DFT results

With rev-vdW-DF2, we obtain for the (100) surface of Mn2CuSn (Ama2) (8.6 Å film) a work function of 4.60 eV. Calculations on Zn4S3Se(010) (Cm, #8) (9.6 Å slab) with PBE0@PBE yield a computed band gap of 4.33 eV. Calculations on CoNiCu(100) (C2/m, #12) (6.1 Å slab) with GGA-PBE yield a net moment of 0.74 μB per atom. With GGA-PBE, we obtain for TiNbC2 (R-3m, #166) a lattice constant a of 3.122 Å, a lattice constant c of 15.26 Å, a density of 6.373 g/cm³, a mean distance to the nearest neighbour of 2.198 Å and a shortest distance between two atoms of 2.190 Å. Calculations on RbKCu2O4 (Amm2, #38) with GGA-PBEsol yield a bulk modulus of 37 GPa. With RPBE, we obtain for a two-dimensional crystal of VSSe (remark: doubtful) a net moment of 0.25 μB per atom. Calculations on Ge2Sb2SeS4 (Cm, #8) with LDA (remark: doubtful: the cell and its end members may not have kept one structure) yield an energy of mixing from Ge2Sb2Se5 and Ge2Sb2S5 in the Cm structure of 6.762 meV/atom. With r²SCAN, we obtain for delafossite PdCoO2(10-10) (6.6 Å slab) a density of states within about 0.2 eV of the Fermi level of 0.396 states/eV per atom. With HSE, we obtain for a thin (110)-oriented layer of KF (potassium fluoride) (~11 Å thick, outermost K replaced by Ag) a computed band gap of 3.87 eV. With revPBE+D3(BJ), we obtain for a two-dimensional crystal of Bi2Cl3I3 a computed band gap of 2.70 eV. Calculations on a neutral cadmium antisite on the zinc site in MgCdZnO3 (P3m1, #156) (relative to the pure elements, supercell of 24 atoms) with PBE+D3(BJ) (remark: doubtful: it includes the strain energy of another functional's geometry) yield a defect formation energy of 1.24 eV. Calculations on wurtzite zinc monoselenide(10-10) (P6_3mc, #186) (13.8 Å slab) with PET-OMAD-S (machine-learned potential) yield a surface energy of 0.35 J/m². In experiments on ZnSe (F-43m), the surface energy is 0.6 J/m² ((110) face, fracture energy, fracture experiments). With PBE+D3(BJ), we obtain for a two-dimensional crystal of Bi2BrI5 (Cm, #8) (1 layer thick) a mean distance to the nearest neighbour of 3.021 Å, a height between the outermost atoms of 3.697 Å, a lattice constant a of 7.524 Å and a lattice constant b of 12.90 Å. Calculations on a thin (111)-oriented layer of Au (gold) (~12 Å thick, outermost Au replaced by Pd) with GGA-PBEsol (remark: doubtful) yield a mean distance to the nearest neighbour of 2.794 Å and a height between the outermost atoms of 9.120 Å. Calculations on a two-dimensional crystal of HfTe2 (hafnium(IV) telluride) (P-3m1, #164) (number of layers: 2) with r²SCAN yield a work function of 4.85 eV. With GGA-PBE, we obtain for the (110) surface of PbSn4Se5 (I4/mmm) (9.0 Å film) an ionization potential of 4.02 eV. With GGA-PBE, we obtain for rock salt barium monosulfide(001) (Fm-3m, #225) (19.3 Å slab) a computed smallest direct gap of 2.111 eV. Experimentally, bulk BaS (NaCl type, Fm-3m) has a smallest direct gap of 3.94 eV (single crystal, 2 K, direct gap at X point). With GGA-PBEsol, we obtain for fcc cobalt metal a density of states within about 0.2 eV of the Fermi level of 1.145 states/eV per atom, a mean Fermi velocity of 3.727 10⁵ m/s, a spin polarisation near the Fermi level of -73.65 % and a largest spin moment on one atom of 1.586 μB. When Co (cubic close-packed (fcc), nanocrystalline, Fm-3m) is measured, the ordered moment is 1.8 μB (film, 21.6 nm, for Co, 300 K, SQUID magnetometry). Calculations on the (001) surface of LaNiBN (P4/nmm) (22.4 Å film) with GGA-PBE yield a computed band gap of 0.00 eV. Experimentally, bulk LaNiBN (P4/nmm) has a band gap of 0 eV (a metal, no gap). Calculations on a (110) slab of VN (vanadium(III) nitride) (F-43m, #216) (10.8 Å slab) with r2SCAN+rVV10 yield a density of states within about 0.2 eV of the Fermi level of 0.737 states/eV per atom. Calculations on SnGeO4 (Cmmm, #65) with PBE0@PBE yield a computed smallest direct gap of 3.492 eV. With GGA-PBE, we obtain for a gallium substitutional on iron in FeCoSi4 (R-3m, #166) (sublattice concentration 1/4) (remark: doubtful) a mean distance from the doped site to its 8 nearest neighbours of 2.520 Å. Calculations on a two-dimensional crystal of Tl2O (dithallium oxide) (R-3m, #166) (1 layer thick) with PBE+D4 yield an ionization potential of 4.72 eV. Calculations on a two-dimensional crystal of TiRhCl6 (C2, #5) (number of layers: 2) with LDA yield an ionization potential of 5.50 eV. Calculations on a sheet of 3R-MoS2 (R3m) (4 layers) with GGA-PBEsol yield a computed band gap of 0.83 eV. With GGA-PBEsol, we obtain for the (010) surface of NbWO4 (Cmmm) (3.5 Å film) a density of states within about 0.2 eV of the Fermi level of 0.635 states/eV per atom. Calculations on Sr2Pt2Cd(100) (Immm, #71) (9.1 Å slab) with GGA-PBEsol (remark: doubtful) yield a density of states within about 0.2 eV of the Fermi level of 0.446 states/eV per atom. With GGA-PBEsol, we obtain for a thin (100)-oriented layer of LaCoSi (thickness ≈ 8 Å, indices referred to the ordered cell, Sn substituted for the outermost Si) a work function of 3.20 eV. With vdW-DF2, we obtain for TiSi6C7 (R3m, #160) (remark: doubtful: it includes the strain energy of another functional's geometry) an energy of formation of -0.22 eV per atom. Calculations on the (110) surface of MnFe2Ni3 (Pmmm) (8.1 Å film) with GGA-PBEsol yield a net moment of 1.77 μB per atom. Calculations on In4Ga4P2Sb3As3 (C2, #5) with PET-OMat-S (machine-learned potential) yield a shear modulus (Hill average) of 28.08 GPa, a Young's modulus (Hill average) of 70.92 GPa, a highest zone-centre vibration of the computed cell of 297.2 cm⁻¹ and an energy of mixing from In2Ga2PAs3 and In2Ga2PSb3 in the Pmm2 structure of 9.150 meV/atom. Calculations on a lead substitutional on indium in In2PAs (P-4m2, #115) (with 6.25% lead) with GGA-PBE (remark: doubtful) yield a net spin moment of the cell of 0.499 μB and a largest spin moment on one atom of 0.047 μB.